Al6Ga2P7N [Cm], +1.5% shear, axes [001] and [010] by PBE -> calculated minimum direct energy gap 0.597 eV
low cristobalite (silica) by PBEsol -> formation energy from the elements -2.88 eV per atom [experiment: formation enthalpy = -909.5 kJ/mol, or -3.142 eV/atom (α-cristobalite, 298 K)]
ZrPtGe [F-43m] by LDA+SOC -> m_e* 1.13 m₀
Hg2Ca2AsSb [P4mm] by PBE -> density of electronic states g(E) within roughly 0.2 eV on either side of the Fermi level 0.176 states/eV per atom
YInN2 [R-3m] by SevenNet-l3i5 (machine-learned potential) -> cell volume per atom 13.8 Å3/atom
Cd2Si2Sb3I3 [Cm] by LDA -> cell volume per atom 28.0 Å3/atom
W2S3Se, sheet, +4% uniaxial strain along a shortest lattice vector, other dimensions held by HSE06 -> calculated VBM–CBM gap 1.86 eV
Mn2ZrTiO6 [R3], +3.6% equibiaxial strain in (0001) by rigid-ion Morse (force field) (remark: not the ground state) -> cell volume per atom 12.3 Å3/atom
GeSb2Se2Te2, isolated sheet by LAK (remark: doubtful: the k-points may have missed a band edge, or a crossing of bands) -> conduction band minimum below the vacuum level 4.83 eV
HfS2 (hafnium disulfide), isolated sheet, in-plane ε_xx = ε_yy = +3% by r2SCAN -> VBM depth below vacuum 6.94 eV
HfMoSe4 [P-4m2] by PET-OMat-S (machine-learned potential) (remark: doubtful) -> cell volume per atom 22.2 Å3/atom
Mn2FeNi [P4/mmm] by SevenNet-l3i5 (machine-learned potential) (remark: doubtful: it relaxed to a cell whose proportions differ from the given one's by over 8%) -> minimum optical phonon frequency ω_min at the Γ point (imaginary modes negative) 105.2 cm-1
Sc7InN8 [R-3m] by revPBE (remark: doubtful: it includes the strain energy of another functional's geometry) -> formation energy from the elements -1.70 eV per atom
HfGeSi4N8 [F-43m] by GFN1-xTB (tight binding) -> cell volume per atom 9.9 Å3/atom
NbVW2Ge4Si4 [Pmmm] by PBE -> maximum distance from W to its first-shell neighbors 2.783 Å
Sr3FeMoO7 [I4mm] by PBE+U -> total magnetic moment per atom 0.00 Bohr magnetons per atom
Cr3Re [P4/mmm] by rSCAN -> density of electronic states g(E) within roughly 0.2 eV on either side of the Fermi level 1.003 states/eV per atom, mean Fermi velocity ⟨v_F⟩ 3.788 10⁵ m/s
CdPbSSe [R3m], +2% biaxial strain in the (10-10) plane by rev-vdW-DF2 -> ΔE vs. the undeformed cell 5.171 meV/atom, avg. in-plane stress (+ = tension) 1.608 GPa
Si4CGe3 [Amm2], +1.5% axial strain in the [100] direction by PET-OMAD-S (machine-learned potential) -> ΔE vs. the undeformed cell 1.653 meV/atom, longitudinal stress in uniaxial tension (+) or compression (−) 1.948 GPa
Rb2Pd3Se4 [Fddd] by MACE-MPA-0+D3(BJ) (machine-learned potential) -> cell volume per atom 26.0 Å3/atom
rock-salt zinc oxide, C2/c before relaxation by AM05 -> cell volume per atom 9.8 Å3/atom [experiment: ZnO (P63mc): volume = 11.90 Å³/atom (293 K, diffraction)]
Co4AgCu3 [I4/mmm] by r2SCAN+rVV10 -> density of electronic states g(E) within roughly 0.2 eV on either side of the Fermi level 0.472 states/eV per atom, spin polarisation of the electronic states near the Fermi level -45.07 %, maximum local spin moment 1.966 Bohr magnetons
TiSiC2 [P3m1], +1.5% biaxial strain in the (0001) plane by optB88-vdW -> directional harmonic mean hole mass ⟨1/m_h*⟩⁻¹ 1.473 m₀
PbCu2O3 [Cmmm] by PBEsol -> cell volume per atom 13.5 Å3/atom